Simulation summary

crystal & symmetry & case & experimental value & functional & remark & calculated bandgap [eV] \\
\hline
rhombohedral In$_{2}$GaAl$_{2}$As$_{5}$ & R3m & - & - & r2SCAN & - & 0.63 \\
hexagonal Ti$_{4}$ZnInN$_{2}$ & P-6m2 & under uniaxial strain of -3% in the [1-100] direction & - & LAK & - & 0.00 \\
tetragonal AgCuIn$_{2}$Se$_{4}$ & I-4 & - & AgCuIn2Se4 (alloy, I-42d): band gap 1.14 eV (film, optical absorption) & HSE06 & - & 0.85 \\
cubic MnCoNiIn & F-43m & - & - & PBEsol+DMFT & - & 0.00 \\
monoclinic Mo$_{2}$SSe$_{2}$Te & Pm & (001) in-plane biaxial strain of +1% & - & MVS & - & 0.89 \\
tetragonal MgLiCuSnS$_{4}$ & I-4 & (001) in-plane biaxial strain of +2% & - & RS-DDH+SOC & - & 2.41 \\
Cd3Hg2S4Te & Imm2 & - & - & N12 & doubtful: the gap is so narrow that the bands may be crossed or inverted & 0.05 \\
tetragonal AuPd$_{2}$In & P4/mmm & - & - & OFR2 & - & 0.00 \\
TaPt8 & I4/mmm & - & - & r2SCAN-L & - & 0.00 \\
cubic W$_{6}$IrNi & Pm-3 & constrained to the Nb$_{6}$IrNi lattice & - & SCAN & - & 0.00 \\
tetragonal MoNb$_{3}$C$_{2}$N$_{2}$ & P4/mmm & - & - & r2SCAN+SOC & - & 0.00 \\
trigonal Ag$_{2}$SnSTe$_{2}$ & P3m1 & - & - & HSE06 & - & 0.00 \\
orthorhombic TiRh$_{5}$ & Cmmm & pressurized to 10 GPa & - & PBEsol & - & 0.00 \\
hexagonal Ti$_{4}$Al$_{3}$ & P6/mmm & under +3% shear between [1-100] and [0001] & - & r2SCAN & - & 0.00 \\
rhombohedral Cs$_{3}$NbSeTe$_{3}$ & R3m & - & - & AM05 & - & 1.46 \\
tetragonal Ba$_{4}$Hf$_{3}$O$_{10}$ & I4/mmm & pressurized to 4 GPa & - & r2SCAN & - & 4.25 \\
Na2LaTlI6 & R3 & - & - & DD-RSH-CAM & - & 4.77 \\
trigonal B$_{3}$As$_{2}$Sb & P3m1 & (10-10) in-plane biaxial strain of -1.5% & - & PBEsol & - & 0.46 \\
tetragonal Rb$_{2}$MgCdAs$_{2}$ & P-4m2 & constrained to the K$_{2}$MgCdAs$_{2}$ lattice & - & PBEsol+D3(BJ) & - & 0.82 \\
orthorhombic Y$_{2}$S$_{2}$Se & Immm & constrained to the Sc$_{2}$S$_{2}$Se lattice & - & HSEsol & - & 1.83 \\
cooperite (PtS) & - & under +2.25% shear between [001] and [100] & PtS (tetragonal, B17, P42/mmc): band gap 0.64 eV (polycrystal, thermal gap, p-type) & GFN1-xTB (tight binding) & doubtful: it relaxed to a cell whose proportions differ from the given one's by over 8% & 0.00 \\
orthorhombic TiSiO$_{4}$ & Cmmm & constrained to the SnSiO$_{4}$ lattice & - & WC & - & 0.81 \\
tetragonal Nb$_{2}$IrPt$_{5}$ & I4/mmm & - & - & HSE12s & - & 0.00 \\
Rh2In3 & P-3m1 & at 8 GPa & - & HSE03 & - & 0.00 \\